compound; space group; case; theory; computed band gap [eV]; lab value
ordered In₀.₅Al₀.₅N; P3m1; (11-20)-oriented surface, 5.0 Å slab; HSE06@PBE; 1.79; In0.5Al0.5N (alloy, wurtzite, P63mc): optical gap = 2.56 eV (film, sputtered on sapphire, degenerate n-type 10^20-10^21 cm-3, Burstein-Moss shifted)
TiSiO4; P21; (001) surface, 4.8 Å film; HSE; 2.21; -
pyrite-type palladium diantimonide; -; -; vdW-DF-C09; 0.00; band gap = 0 eV (a metal, no gap)
hexagonal zinc(II) sulfide; -; -; HSE06@PBE; 3.49; band gap = 3.91 eV (2H, 2 K, gap at Gamma)
TaMo4; I4/m; (110) surface, 14.9 Å film; LDA; 0.00; -
ordered In₀.₅Ga₁.₅O₃; Pc; -; GGA-PBE; 1.58; In0.5Ga1.5O3 (alloy, monoclinic beta-Ga2O3 type (dominant), C2/m): band gap = 4.55 eV (film)
RhCo₂; Immm; (001)-oriented surface, 3.8 Å slab; GGA-PBEsol; 0.00; -
vanadium(IV) oxide (VO₂); -; (100)-cut slab, around 9 angstroms thick, outermost oxygen swapped out for sulfur; GGA-PBE; 0.00; -
hcp technetium; -; (0001)-oriented surface, 13.2 Å slab; GGA-PBE; 0.00; bulk Tc (P63/mmc): band gap = 0 eV (a metal, no gap)
IrCu₂Al₃; Cmmm; (100)-oriented surface, 8.4 Å slab; r²SCAN; 0.00; -
WMo3S8; Cm; sheet, 2 layers; HSE06@PBE; 1.74; -
InAlPAs; P3m1; (11-20)-oriented surface, 4.1 Å slab; GGA-PBEsol; 1.97; -
MgO; Fm-3m; (001) surface, 4.2 Å film; HSEsol; 4.72; bulk MgO (rock salt, Fm-3m): band gap = 7.7 eV
anatase HfO2; I41/amd; -; AM05; 4.35; HfO2 (monoclinic, P21/c): band gap = 5.7 eV
α-germanium monoselenide; -; nanosheet, 3-layer stack; LDA; 0.54; GeSe (Pnma): band gap = 1.26 eV (nanostructure, 4 layers, diffuse reflectance)
InAlGa₂S₆; Cm; -; HSE06@PBE; 2.44; -
Co₃Ni₂Cu₃Al₈; Pmm2; -; GGA-PBEsol; 0.00; -
Li₂SO; P6₃mc; -; B3LYP; 1.75; -
monoclinic yttrium orthoniobate; -; (010)-oriented surface, 10.9 Å slab; GGA-PBEsol; 3.42; bulk YNbO4 (C2/c): band gap = 4.1 eV
greenockite (cadmium(II) sulfide); -; (10-10)-oriented surface, 10.7 Å slab; GGA-PBEsol; 1.42; bulk CdS (P63mc): band gap = 2.42 eV (bulk)
monoclinic InSe; C2/m; sheet, 4 layers; HSE06@PBE; 1.83; InSe (gamma, layered, R3m): optical gap = 1.9 eV (few layers, 2 layers, photoluminescence)
ZrTiVN₃; P3m1; (11-20)-oriented surface, 7.6 Å slab; GGA-PBE; 0.00; -
rhodium monosilicide (RhSi); -; (010)-cut slab, around 9 angstroms thick, outermost rhodium swapped out for iridium; r²SCAN; 0.00; -
Hf₄PtCd; C2/m; (100)-oriented surface, 11.3 Å slab; LDA; 0.00; -
GaAlNP; P3m1; (11-20)-oriented surface, 7.0 Å slab; r²SCAN; 1.64; -
elemental silicon (Si); -; (111)-oriented surface, 9.5-Å-thick slab passivated with hydrogen; HSE; 1.79; bulk Si (Fd-3m): band gap = 1.11 eV (298 K)
quartz-type germanium oxide; -; (0001)-oriented surface, 11.3 Å slab; HSE06@PBE; 4.93; bulk GeO2 (hexagonal, quartz type, P3121): band gap = 6.6 eV
rutile titania; -; (100)-oriented surface, 11.6 Å slab; WC; 1.91; bulk TiO2 (rutile, P42/mnm): band gap = 3.0 eV (bulk)
zirconium orthogermanate (ZrGeO₄); -; (001)-cut slab, around 11 angstroms thick, outermost oxygen swapped out for sulfur; HSE06@PBE; 2.35; -
Pb₃S₂Se; P-3m1; -; HSE03; 0.60; -
NaNCO; R3m; -; HSE06@PBE; 6.02; -
α-cristobalite SiO2; P41212; (100) surface, 7.6 Å film; HSE; 7.44; bulk SiO2 (phase not stated): band gap = 9.0 eV (indirect)